DFT results

Bi1 Na1 O2 [C2/c, No. 15] was studied in r2SCAN, where its density equals 7.07 g/cm³, its energy above competing phases equals -19 meV/atom and its cohesive energy equals 3.74 eV/atom.

B3 Ir1 [P63/mmc, No. 194] was studied in r2SCAN, where its shear modulus equals 128 GPa and its Young's modulus equals 337 GPa.

Within the RPA on formation and cohesion (on r2SCAN's orbitals), Ti1 V2 [P6/mmm, No. 191] (remark: from hcp Ti) is found to have a formation energy by the RPA of 0.13 eV per atom.

α′-NaV2O5 (u: 10.5, double counting: following, bands: pbesol, kelvin: 600) was studied in PBEsol+DMFT at 600 K with U = 10.5 eV, where its magnetic ions' share of the states at the poorer edge of the gap by DMFT, taken as 0 if there is no gap or a wide band sets it equals 0.00 %.

Within HSE06, Al1 As2 K2 Na1 [Ibam, No. 72] is found to have a computed band gap of 1.85 eV.

Within HSE06, monoclinic MgWO4 is found to have a computed band gap of 4.88 eV. In the lab, it shows a band gap of 4.06 eV (wolframite, monoclinic).

Within AFQMC on cohesion (against r2SCAN+rVV10), Ca2 I1 N1 [R-3m, No. 166] is found to have a correction by AFQMC to the cohesive energy of -0.28 eV per atom.

Pd2 S3 [Pmmn, No. 59] was studied in r2SCAN+rVV10, where its density equals 4.84 g/cm³, its energy above competing phases equals 85 meV/atom and its cohesive energy equals 3.93 eV/atom.

Within r2SCAN, La2Ti2O7 pyrochlore is found to have a net moment of 0.00 μB/atom.

Within PBEsol+DMFT at 600 K with a fixed double counting, paramagnetic, Tb3CoNi [C2/m] (remark: 4f levels left out; 4f moments left out) is found to have a paramagnet's gap by DMFT of 0.0 eV, a mass enhancement by DMFT of 1.10, an electronic heat capacity coefficient γ by DMFT, per formula unit of 12.1 mJ/(mol K²), a largest instantaneous local moment along one axis by DMFT of 1.43 μB and a paramagnet's largest lasting local moment along one axis by DMFT of 0.10 μB.

Within r2SCAN+rVV10, rock-salt LaSb [Fm-3m, No. 225] is found to have a relative energy of the zinc-blende form of 627 meV per atom.

Ge1 Hf1 Mn1 [Pnma, No. 62] was studied in r2SCAN, where its energy of formation equals -0.62 eV/atom.

a Ga1 N1(11-20) slab was studied in r2SCAN, where its surface energy equals 1.96 J/m2.

a Pt1 Ti3(321) slab [Pm-3n, No. 223] was studied in r2SCAN, where its surface energy equals 2.26 J/m2.

Ga2 Mg1 S2 Te2 [R-3m, No. 166] was studied in AFQMC on cohesion (against r2SCAN+rVV10), where its correction by AFQMC to the cohesive energy equals -0.08 eV per atom.

Within r2SCAN+rVV10, an Al2 O4 Sn1(011) slab [Ama2, No. 40] (remark: may be polar) is found to have a surface energy of 1.40 J/m2.

an Ag1 Au1 Cd1 La2(110) slab [Cmmm, No. 65] was studied in r2SCAN, where its surface energy equals 0.88 J/m2.

Within r2SCAN, Ge3 La1 Nb1 [P63/mmc, No. 194] is found to have a net moment of 0.00 μB/atom.

Within r2SCAN, Fe4 Ni15 Si1 [P4/mmm, No. 123] is found to have a volume of 10.8 Å³/atom.

ScMoO2 [C2/c] was studied in spin-polarised G0W0@HSE06, where its margin from the conduction edge up to the lowest empty d level by G0W0 from HSE06 equals 1.05 eV.

Within HSE06, Bi1 O2 Rb1 [C2/c, No. 15] is found to have a computed band gap of 3.06 eV.

Within r2SCAN, Al4 Fe3 Mn1 [I4/mmm, No. 139] is found to have a largest atomic moment of 3.19 μB, a magnetisation of 0.65 T, a size of the spin polarisation at Fermi level of 30 % and a lead of parallel spins over the best other order of -90 meV per magnetic atom.

Within r2SCAN, cubic GeSe is found to have a shear modulus of 50 GPa and a Young's modulus of 118 GPa.

Within r2SCAN, Co5 In1 La12 [Immm, No. 71] is found to have a shear modulus of 14 GPa and a Young's modulus of 38.5 GPa.

Within r2SCAN, Al1 Fe2 Ni5 [I4/mmm, No. 139] is found to have a shear modulus of 90 GPa and a Young's modulus of 233 GPa.

Within r2SCAN, cubic Ca3PCl3 is found to have a shear modulus of 30 GPa and a Young's modulus of 73 GPa.

Al4 C1 O4 [Cmc21, No. 36] was studied in the RPA on the volume (on r2SCAN's orbitals), where its volume by the RPA equals 12.55 Å³ per atom. Experimentally, it has a volume of 12.46 Å³/atom (diffraction).

Within r2SCAN+rVV10, Cd1 S1 Se4 Zn4 [Imm2, No. 44] is found to have a net moment of 0.00 μB/atom.

Ba(BrO3)2·H2O [C2/c, No. 15] was studied in diffusion Monte Carlo on cohesion (with LDA's fixed nodes, against r2SCAN), where its correction by diffusion Monte Carlo to the cohesive energy equals -0.07 eV per atom.

Within r2SCAN, Al4 As4 Cd1 S1 [I-4, No. 82] is found to have a volume of 23.2 Å³/atom.

Within r2SCAN+rVV10, Hg3S2F2 [I213] is found to have a density of 8.83 g/cm³, an energy above competing phases of -61 meV/atom and a cohesive energy of 2.37 eV/atom. Measurements on Hg3S2F2 (I213) find a density of 8.64 g/cm³ (powder, pycnometry).

Within r2SCAN+rVV10, 1T-VS2 [P-3m1, No. 164] (remark: the magnetic order is undecided) is found to have a largest atomic moment of 1.04 μB, a magnetisation of 0.22 T, a size of the spin polarisation at Fermi level of 63 % and a lead of parallel spins over the best other order of 3 meV per magnetic atom.